Computed values

SnPtS4 (space group P-3m1) / PET-OMAD-S+D3(BJ) (machine-learned potential) (remark: doubtful: it relaxed to a cell whose proportions differ from the given one's by over 8%) / average volume per atom: 18.3 Å³ per atom
WAg (space group Pmma) / DFT-PBE / average volume per atom: 16.7 Å³ per atom
β-tin Si (space group I41/amd) / MACE-MPA-0 (machine-learned potential) / average volume per atom: 15.2 Å³ per atom [lab value: Si (Fd-3m): volume 20.02 Å³/atom (300 K, diffraction)]
BaIn2P2 (space group P63/mmc) / PET-MAD-S 1.6 (machine-learned potential) / average volume per atom: 28.1 Å³ per atom [lab value: BaIn2P2 (P21/m): volume 26.92 Å³/atom (90 K, diffraction)]
ordered SrZr0.5Ti0.5O3 (space group Pmm2), 8 GPa / DFT-PBEsol / average volume per atom: 12.5 Å³ per atom
TiWO5 (space group Pmn21), (001) in-plane biaxial strain of -0.5% / DFT-PBEsol / average volume per atom: 13.0 Å³ per atom
NiIn2S4 (space group Fd-3m) / MACE-MPA-0 (machine-learned potential) (remark: not the ground state) / average volume per atom: 20.7 Å³ per atom
Ti4VCN4 (space group Immm), (001) in-plane biaxial strain of -1.6% / GFN1-xTB (tight binding) / average volume per atom: 8.6 Å³ per atom